Calculated properties

- wurtzite MgSe (space group P63mc), -1% biaxial strain in the (0001) plane: DFT-r2SCAN static dielectric constant ε0 6.6
- CdAs2PbO6 (space group R3, no. 146), on the lattice of CdSb2PbO6: DFT-r2SCAN static dielectric constant ε0 9.4
- Ca5B3O9F (space group Cm, no. 8), +1.5% uniaxial strain along [010], other dimensions held: DFT-PBEsol static dielectric constant ε0 11.8
- NaCd2InSe2S2 (space group Fmm2, no. 42): r2SCAN+D4 static dielectric constant ε0 8.4
- RbNa2SbO4 (space group I-42m, no. 121), +2% biaxial strain in the (001) plane: DFT-r2SCAN static dielectric constant ε0 6.5
- LiLa2AuO2Te2 (space group P-4m2, no. 115), -0.75% biaxial strain in the (001) plane: r2SCAN+D3(BJ) static dielectric constant ε0 18.7
- Ga2Al2PSb2As (space group C2, no. 5): DFT-r2SCAN (remark: doubtful) static dielectric constant ε0 12.7
- AcBr2I (space group Cmcm, no. 63), +2% uniaxial strain along [010]: DFT-r2SCAN static dielectric constant ε0 9.8
- ceria (CeO2) (space group Fm-3m, no. 225): DFT-r2SCAN static dielectric constant ε0 28.5 [measured: static permittivity = 26 (bulk)]
- BaCaCdS3 (space group Cmcm, no. 63): DFT-PBEsol static dielectric constant ε0 14.2
- Mg4Se3Te (space group Cm, no. 8), -1% uniaxial strain along [010]: DFT-PBEsol static dielectric constant ε0 7.6
- La2OS2 (space group Ibam, no. 72): DFT-PBEsol (remark: doubtful) static dielectric constant ε0 21.0
- Cs2AuInH6 (space group Cm, no. 8): DFT-PBEsol static dielectric constant ε0 7.9
- YGa2AlN4 (space group Pm): DFT-PBEsol static dielectric constant ε0 12.0
- perovskite lanthanum indate, -2.25% uniaxial strain along [100], other dimensions held: DFT-r2SCAN static dielectric constant ε0 23.6 [measured: unstrained LaInO3 (perovskite, Pnma): static permittivity = 39]
- Al2Se5 (space group I4/m, no. 87), +2% uniaxial strain along [100]: DFT-r2SCAN static dielectric constant ε0 24.7
- La2OTeS (space group Ima2, no. 46): DFT-PBEsol (remark: doubtful) static dielectric constant ε0 27.3
- Fr2NaScBr2Cl4 (space group I4/mmm), on the lattice of Fr2AgScBr2Cl4: DFT-PBEsol static dielectric constant ε0 8.0
- Be4Se3O (space group P-43m), +1% uniaxial strain along [110]: DFT-r2SCAN static dielectric constant ε0 10.1
- β-tellurium trioxide: DFT-r2SCAN static dielectric constant ε0 12.6
- lead metastannate (PbSnO3) (space group R-3, no. 148), at 3 GPa: DFT-PBEsol static dielectric constant ε0 14.3 [measured: PbSnO3 (phase not stated) at ambient pressure: static permittivity = 12 (ceramic, 293 K, at 1 MHz)]
- NaCl-type strontium oxide, -2.4% uniaxial strain along [111]: DFT-PBEsol static dielectric constant ε0 18.6 [measured: unstrained SrO (Fm-3m): static permittivity = 13.3 (273 K, dielectric measurement at 2 MHz)]
- coesite (silica) (space group C2/c, no. 15), +2.4% biaxial strain in the (100) plane, other dimensions held: DFT-r2SCAN static dielectric constant ε0 5.0 [measured: unstrained SiO2 (amorphous, vitreous silica): static permittivity = 4]
- Rb2TeO4 (space group I-42m): DFT-PBEsol static dielectric constant ε0 4.2